Sb2As2P3I3, two-dimensional crystal / HSE06@PBE / computed Eg: 0.52 eV
InGaS3(010) surface (space group Cm), film 7.7 angstroms in thickness / PBE+D3(BJ) / computed direct band gap: 1.988 eV [experimental value: bulk InGaS3 (P61): band gap = 2.73 eV (imaging spectroscopic ellipsometry)]
stishovite (SiO2) (space group P42/mnm), (100) surface, 6.3 Å film / PBEsol+D3(BJ) / E_vac − E_VBM: 8.75 eV [experimental value: SiO2 (amorphous): ionisation energy = 9.4 eV]
InP (space group P4/nmm), two-dimensional crystal, 4-layer / PBE+D3 (remark: doubtful) / electronic DOS g(EF): 0.234 states/eV per atom
W2P3N (space group Cm) / DFT-PBEsol / average nearest-neighbor distance for nitrogen atoms: 1.796 angstrom / average nearest-neighbor distance for phosphorus atoms: 1.967 angstrom
α-Fe(001) surface, film 9.9 angstroms in thickness / r²SCAN+rVV10 (remark: doubtful: it includes the strain energy of another functional's geometry) / E_surf: 2.61 J/m^2 [experimental value: Fe (δ, Im-3m): mean surface energy = 2.22 J/m² (high temperature, printed temperature unit doubtful)]
In2Al2N3P(010) surface (space group Cm), film 7.0 angstroms in thickness / DFT-HSE06 / E_vac − E_CBM: 3.96 eV
ordered AlP0.5As0.5 (space group P-4m2) / SevenNet-l3i5 (machine-learned potential) / V/N: 22.0 Å³/atom